r2SCAN predicts that ScMnSi (P-62m) has a bulk modulus of 97 GPa. ensemble Monte Carlo (on r2SCAN's valleys corrected by HSE06, with an input set by hand) predicts that BaMgTe2 (Pnma) (bands: hse06, direction: fastest, kelvin: 300, field: 100, length: 50, deformation: 0.5) (remark: with an input chosen by hand) has an average electron velocity over the first 50 nm at 100 kV/cm of 0.54 10⁷ cm/s and a Monte Carlo electron mobility along the field of 56 cm²/(V s). Boltzmann equation in r2SCAN+rVV10, with Ho's mass set to 91.2 predicts that Ho2O2S (P-3m1) (temperature: 300, mass of: Ho, mass: 91.2) has a wave-like tunneling fraction of the lattice thermal conductivity at room temperature from the Boltzmann transport equation in r2SCAN with the mass of one element altered of 0.60 %, a r2SCAN BTE 4ph share of heat-carrying phonon scattering at room temperature with mass substitution on one element of 3.1 %, a phonon mean free path at 50% cumulative lattice thermal conductivity at room temperature (BTE, r2SCAN, one element's mass changed) of 73.7 nm, a κ_L along a at room temperature (BTE, r2SCAN, one element's mass modified) of 21.22 W/m·K, a b-direction κ_ph at room temperature from the Peierls–Boltzmann equation at the r²SCAN level, with one element assigned a different atomic mass of 21.22 W/m·K and a c-axis lattice thermal conductivity at room temperature from the Boltzmann transport equation in r2SCAN with the atomic mass of one element altered of 14.81 W/m·K. As measured, Cd0.5Zn0.5Se (alloy, F-43m) has a band gap of 2.1 eV (experimental value quoted from Adachi's 2009 compilation). HSE06 predicts that ordered Cd0.5Zn0.5Se (P-4m2) has a calculated minimum direct band gap of 1.80 eV. PBEsol predicts that C14 Mo2Co3Si has a modulus of rigidity (G) of 159 GPa and a modulus of elasticity of 404 GPa. r2SCAN gives Sr2VCl6 (P21/c) a density of 3.20 g cm⁻³, a signed distance to the hull of all other phases (positive above) of 2 meV/atom and a cohesion energy of 4.26 eV atom⁻¹. r2SCAN predicts that the Tc2Al (103) surface (I4/mmm) has a γ_surf of 2.81 J/m2. r2SCAN+rVV10 gives Cd4BeIn2Te8 (I-4m2) a volume per atom of 32.9 Å^3/atom.